Simulation summary

Q: What does anisotropic Eliashberg theory in PBEsol give for CuTlInGa3 (P4/nmm)?
A: The superconducting critical temperature T$_{c}$ (anisotropic Migdal–Eliashberg) is 2.2 K.

Task: estimate the DFT-r2SCAN result for CaPdH2 (P4/mmm).
Answer: 300 K resistivity of 8-nm-wide square nanowires calculated with the r²SCAN functional 11.0 μΩ·cm

Task: estimate the DFT-PBEsol result for LiThSb (I4/mmm).
Answer: electrical resistivity of a square nanowire 8 nm wide at 300 K 59.8 μΩ·cm

Task: estimate the GW (G₀W₀@r2SCAN) result for ScSbO4 (P2/c).
Answer: computed E$_{gap}$ 5.26 eV

Task: estimate the r2SCAN+rVV10 result for Sr$_{2}$PbSe$_{3}$ (P$\bar{3}$m1).
Answer: volumetric mass density 5.71 g cm⁻³, energy above the lowest-energy combination of other phases 16 meV/atom and cohesive energy 4.32 eV/atom

Q: What does DFT-r2SCAN give for NaTlTeO$_{3}$ (P3$_{1}$)?
A: The r2SCAN high-frequency relative permittivity is 4.31.

Q: What does r2SCAN+rVV10 give for CsLiSn$_{2}$O$_{3}$ (R$\bar{3}$c)?
A: The magnetic moment per atom is 0.00 μ_B/atom.

Task: estimate the DFT-r2SCAN result for Zr$_{3}$C (P6$_{3}$/mmc).
Answer: lowest principal value of ρ$_{e}$-ph at 300 K from the r2SCAN functional 34.36 μΩ·cm, resistivity ratio of the least conductive to the most conductive direction at the r2SCAN level 1.44, r2SCAN electron-phonon resistivity at 77 K in the Ziman approximation 6.16 μΩ·cm, phonon-limited temperature coefficient of resistivity α (r2SCAN, 300 K) 0.377 % per K, Drude mean free time of electrons at 300 K from the r2SCAN functional 13.4 fs and r2SCAN plasma frequency 3.09 eV

Task: estimate the r2SCAN+rVV10 result for RbN$_{3}$ (Cmcm).
Answer: mean atomic volume 17.7 Å³ per atom

Q: What does r2SCAN+rVV10 give for PrRh₂IrB₂ (#66)?
A: The volumetric mass density is 11.47 g cm⁻³, the energy above the lowest-energy combination of other phases is 30 meV/atom and the density of states at the Fermi level is 0.48 per eV per atom.

Task: estimate the DFT-r2SCAN result for CsAl(SeO4)2 (P-3).
Answer: volumetric mass density 3.86 g cm⁻³, energy above the lowest-energy combination of other phases -48 meV/atom and cohesive energy 4.18 eV/atom

Task: estimate the r2SCAN+rVV10 result for Ag$_{2}$VO$_{4}$ (I$\bar{4}$2m).
Answer: volumetric mass density 5.52 g cm⁻³, energy above the lowest-energy combination of other phases 81 meV/atom, cohesive energy 4.56 eV/atom and density of states at the Fermi level 0.34 per eV per atom

Task: estimate the r2SCAN+rVV10 result for ordered ZrAs$_{0.5}$P$_{0.5}$ (R$\bar{3}$m).
Answer: magnetic moment per atom 0.00 μ_B/atom

Task: estimate the DFT-r2SCAN result for 3R-YCuO$_{2}$ (remark: without LO-TO splitting).
Answer: maximum zone-center phonon frequency (no LO-TO splitting) 679 1/cm

Task: estimate the DFT-r2SCAN result for BaCu$_{2}$ (P6/mmm).
Answer: 300 K resistivity of 8-nm-wide square nanowires calculated with the r²SCAN functional 30.4 μΩ·cm

Q: What does DD-r2SCANH with spin-orbit coupling give for LiAlW$_{2}$N$_{4}$ (P$\bar{3}$m1)?
A: The E$_{g}$^dir − E$_{g}$ (DD-r2SCANH) is 0.33 eV.

Q: What does DFT-r2SCAN give for Rb$_{2}$Te$_{9}$ (C2)?
A: The optical dielectric constant is 16.99.

Q: What does r2SCAN with independent particles and HSE06's gap, at long wavelengths give for LiSiC2 (P-3m1) (gap: HSE06, wavelength: 589, thickness: 500)?
A: The n(0) (IPA) is 2.30 and the long-wavelength birefringence in the independent-particle approximation is 0.231.

Q: What does r2SCAN+rVV10 give for VO2(ClO2) (P21)?
A: The heat of formation is -1.34 eV/atom.

Task: estimate the r2SCAN, of the electrons alone, at long wavelengths result for KNaBe$_{2}$F$_{6}$ (P1).
Answer: birefringence 0.007 and refractive index 1.327

Q: What does DFT-r2SCAN give for LaCoGeSi$_{2}$ (I4mm)?
A: The volumetric mass density is 6.26 g cm⁻³, the energy above the lowest-energy combination of other phases is 44 meV/atom, the cohesive energy is 4.98 eV/atom and the density of states at the Fermi level is 0.36 per eV per atom.

Q: What does r2SCAN+rVV10 give for double perovskite Cs2AgAsCl6 (Fm-3m)?
A: The heat of formation is -1.50 eV/atom.

Task: estimate the DFT-r2SCAN result for KScW$_{2}$O$_{8}$ (P$\bar{3}$m1).
Answer: magnetic moment per atom 0.00 μ_B/atom

Task: estimate the DFT-r2SCAN result for Ba$_{5}$Sb$_{2}$O$_{2}$ (P4/mmm).
Answer: heat of formation -1.97 eV/atom

Q: What does DFT-r2SCAN give for Li$_{2}$CaIr$_{2}$ (I4/mmm)?
A: The volumetric mass density is 8.27 g cm⁻³, the energy above the lowest-energy combination of other phases is 501 meV/atom, the cohesive energy is 3.76 eV/atom and the density of states at the Fermi level is 0.59 per eV per atom.

Task: estimate the r2SCAN+rVV10 result for Sc$_{3}$Be$_{2}$Si$_{2}$As (R$\bar{3}$m).
Answer: mean atomic volume 16.2 Å³ per atom

Task: estimate the r2SCAN, for the best-conducting or the mean polarisation result for BaHgGe (P$\bar{6}$m2).
Answer: E$_{pl}$ of the lowest plasmon mode (best-conducting or average polarization) 9.55 eV

Q: What does DFT-r2SCAN give for Pb(HCO$_{2}$)(OH) (P$\bar{1}$)?
A: The magnetic moment per atom is 0.00 μ_B/atom.

Task: estimate the at 0 K, r2SCAN+rVV10 result for AgWO3(OH)·H2O (P21).
Answer: largest clamped electro-optic coefficient 17.62 pm/V, clamped Pockels figure of merit n³r maximised over direction 157.0 pm/V and maximum clamped n³r/ε (ε along the applied field) 11.97 pm/V

Measurements on Hg2SO4 (P2/c) find a volume of 16.59 Å³/atom (295 K, diffraction).
Task: estimate the r2SCAN+rVV10 result for Hg$_{2}$SO$_{4}$ (Cmme).
Answer: mean atomic volume 16.4 Å³ per atom

Task: estimate the DFT-r2SCAN result for Hf$_{2}$SnB$_{2}$ (R$\bar{3}$m).
Answer: mean atomic volume 14.7 Å³ per atom

Q: What does DFT-r2SCAN give for ordered K$_{0.5}$Na$_{0.5}$N$_{3}$ (I422)?
A: The mean atomic volume is 14.6 Å³ per atom.